Computed values

We ran PBEsol on WCr3N4 in P-6m2 (remark: doubtful) and found that its N(E) within ~0.2 eV of EF is 0.685 states/eV per atom.
When TaMo2GeSi5 in Cm, monoclinic is calculated with LDA (remark: doubtful: it includes the strain energy of another functional's geometry), the formation energy from the elements is -0.47 eV per atom.
We ran PBE on Pb3ZrPtO7 in I4mm, tetragonal (remark: doubtful: it includes the strain energy of another functional's geometry) and found that its formation energy from the elements is -1.39 eV per atom.
When zirconium silicate (ZrSiO4) in F-43m, cubic is calculated with PW91, the effective mass of electrons is 0.51 mₑ.
When BaSrMn2O6 in P-6m2, hexagonal is calculated with CHGNet 0.3.0 (machine-learned potential), the lowest optical phonon frequency at Γ (imaginary shown as negative) is -75.45 cm-1.
When boron phosphate (BPO4) in P21, monoclinic (at a pressure of 15 GPa) is calculated with PET-OMAD-S (machine-learned potential), the average volume per atom is 9.0 Å^3/atom. In the lab, BPO4 (P3121) at ambient pressure shows a volume of 9.48 Å³/atom (diffraction).
We ran PBEsol on K2BrI in P4/mmm and found that its lowest optical phonon frequency at Γ (imaginary shown as negative) is 33.60 cm-1 and its mean clamped-ion dielectric constant is 2.775.
We ran PBEsol on MgCo3O4 in P3m1, trigonal and found that its formation energy from the elements is -1.14 eV per atom.
When B3 aluminum phosphide is calculated with PBE, the formation energy from the elements is -0.63 eV per atom. Measurements on it find a formation enthalpy of -164.4 kJ/mol (cubic, 298 K).
We ran PBEsol on TaNbN2 in C2/m, monoclinic (biaxially strained by +3% in the (001) plane) and found that its average volume per atom is 10.9 Å^3/atom.
We ran LDA on In2Ga2Se3Te in P3m1, trigonal (biaxially strained by +1% in the (0001) plane) and found that its average volume per atom is 27.7 Å^3/atom.
When CdZnNCl in P3m1, trigonal is calculated with PBE+D3(BJ), the lowest optical phonon frequency at Γ (imaginary shown as negative) is 57.61 cm-1.
When β-copper(I) tetraiodomercurate(II) in I-42m, tetragonal (uniaxial [110] strain of -2.4%) is calculated with HSE06, the calculated smallest valence-to-conduction band gap at the same k-point is 1.598 eV. In experiments on Cu2HgI4 (I-42m), the band gap is 1.96 eV (film, optical measurement).
When HfSiC2 in P63mc, hexagonal is calculated with PBE, the calculated smallest valence-to-conduction band gap at the same k-point is 1.078 eV.
When SnGe5Si2 in R3m, rhombohedral is calculated with PBE, the average volume per atom is 24.4 Å^3/atom.
When NaFeSn2O6 in C2/c (-0.8% biaxial strain in the (001) plane) is calculated with r2SCAN (remark: not the ground state), the longest center-to-vertex distance in the Fe coordination polyhedron is 2.089 Å and the relative change in the (001) interplanar spacing is 0.888 %.
We ran MACE-MPA-0 (machine-learned potential) on Ge2PbC3 in P3m1, trigonal (uniaxial [0001] strain of -0.75%) (remark: doubtful: it relaxed to a cell whose proportions differ from the given one's by over 8%) and found that its average volume per atom is 14.8 Å^3/atom.
We ran SevenNet-l3i5 (machine-learned potential) on InAl2N3 in Cc, monoclinic (biaxially strained by -1.5% in the (001) plane) and found that its average volume per atom is 11.9 Å^3/atom.
When Ca6MgTl in R-3m, rhombohedral (biaxially strained by -1.5% in the (0001) plane) is calculated with r2SCAN, the N(E) within ~0.2 eV of EF is 0.691 states/eV per atom, the strain energy is 3.192 meV/atom and the mean in-plane stress (negative in compression) is -0.909 GPa.
We ran LAK on NbHfSTe3 in P3m1, trigonal and found that its calculated bandgap is 0.00 eV.
When Ti4GeC3 in P-43m, cubic is calculated with PET-MAD-S 1.6 (machine-learned potential), the Voigt–Reuss–Hill shear modulus is 20.03 GPa, the aggregate Young's modulus Y (VRH) is 57.26 GPa, the C11 is 178.2 GPa, the C12 is 113.1 GPa, the C44 is 14.32 GPa and the VRH Poisson's ratio is 0.429.
When Rb2CsScF6 in I4/m, tetragonal is calculated with LDA, the lowest optical phonon frequency at Γ (imaginary shown as negative) is -62.01 cm-1.
When La2FeAlO6 in R-3 is calculated with CHGNet 0.3.0 (machine-learned potential) (remark: without LO-TO splitting), the highest phonon wavenumber at q = 0 (without LO–TO splitting) is 737 cm-1.
We ran LDA on simple cubic Ge in Pm-3m and found that its N(E) within ~0.2 eV of EF is 0.459 states/eV per atom and its ⟨vF⟩ is 14.31 10⁵ m/s.